ZnNiAs in F-43m / HSE12 / calculated band gap: 0.00 eV
Bi2SnAgTe4 in P2/m, P = 8 GPa / DFT (LDA) / calculated band gap: 0.00 eV
Al2In4P3As3 in P3m1 / DFT-HSE06 / calculated band gap: 1.43 eV
GaAu2AsSe4 in I-4 / DFT-HSE06 / calculated band gap: 0.93 eV
RuCu3Ti2 in Cmmm / DFT-HSE06 / calculated band gap: 0.00 eV
Bi2AuLiSe4 in P2/m / DFT-r2SCAN / calculated band gap: 0.00 eV
Pd4Co in I4/m, alternating spin-up and spin-down (110) planes / DFT-PBEsol / calculated band gap: 0.00 eV
C10H10F6ClN2P in C2/m / HSE06+D3 / calculated band gap: 5.49 eV
Sr2BiSbO4BrCl in Pm, at 8 GPa / MGGAC / calculated band gap: 3.98 eV
Rb3SbF6 in R3, (0001)-plane biaxial strain: -1% / DFT-PBEsol / calculated band gap: 4.29 eV
MgHg2Te3 in P-3m1 / M06-SX / calculated band gap: 0.00 eV
Cu2ZnCl4 in I-42m / DFT-HSE06 / calculated band gap: 3.14 eV
RhRb3O4 in I4/mmm, uniaxially strained by -2% along [100] / DFT-HSE06 / calculated band gap: 1.07 eV
Ge3Si3C4 in Imm2 / DFT-HSE06 / calculated band gap: 0.00 eV
PdO2F in C2221, (010)-plane biaxial strain: -1.5% / DFT-HSE06 / calculated band gap: 0.00 eV
Co2Ca2N3 in C2/m, P = 10 GPa / DFT-PBEsol / calculated band gap: 0.00 eV
TiZn2Al5 in C2/m / DFT-PBEsol / calculated band gap: 0.00 eV
Ni2Pt in P-3m1 / DFT-PBEsol / calculated band gap: 0.00 eV
Sb4MnSe8 in R-3m / MS0 / calculated band gap: 0.00 eV
BiSeBr in P21/m / HSE06+D3 / calculated band gap: 1.84 eV; vs experiment: BiSeBr (Pnma): optical gap 1.54 eV (light polarised E perpendicular to c)
paraelectric NbLiO3 / DFT-HSE06 / calculated band gap: 3.98 eV; vs experiment: NbLiO3 (trigonal, R3c): band gap 4.0 eV
Cr3Si-type PtMo3 / HISS / calculated band gap: 0.00 eV; vs experiment: band gap 0 eV (A15, a metal, no gap)
Zn3CoMg2 in R-3m, [11-20], [1-100] shear strain component = +1.2% / DFT-HSE06 / calculated band gap: 0.00 eV
OsCl4 in Cmmm / rev-vdW-DF2 / calculated band gap: 0.29 eV
TlInF6 in R-3 / DFT-r2SCAN (remark: doubtful: it relaxed to a cell whose proportions differ from the given one's by over 8%) / calculated band gap: 3.44 eV
zinc blende BeS, (111)-plane biaxial strain: -0.75% / DD-RSH-CAM / calculated band gap: 4.52 eV; vs experiment: unstrained BeS (F-43m): band gap 5.5 eV
BaCu2Se2 in Pnma, +2.4% biaxial strain in the (001) plane, other dimensions held / GW (G₀W₀@HSE06) / calculated band gap: 1.52 eV; vs experiment: unstrained BaCu2Se2 (Pnma): band gap 1.63 eV (diffuse reflectance)
Ir3Co4Ru in Pmmm / PBEsol+DMFT / calculated band gap: 0.00 eV
Sr2Zr3O8 in C2/m / GW (G₀W₀@PBEsol) / calculated band gap: 5.90 eV
Cd5Pb3S8 in P3m1 / DFT-PBEsol / calculated band gap: 1.09 eV
ZnMg5S2Te4 in P3m1 / DFT-HSE06 / calculated band gap: 2.49 eV
CS14 in R-3m / PBEsol+D3 / calculated band gap: 2.06 eV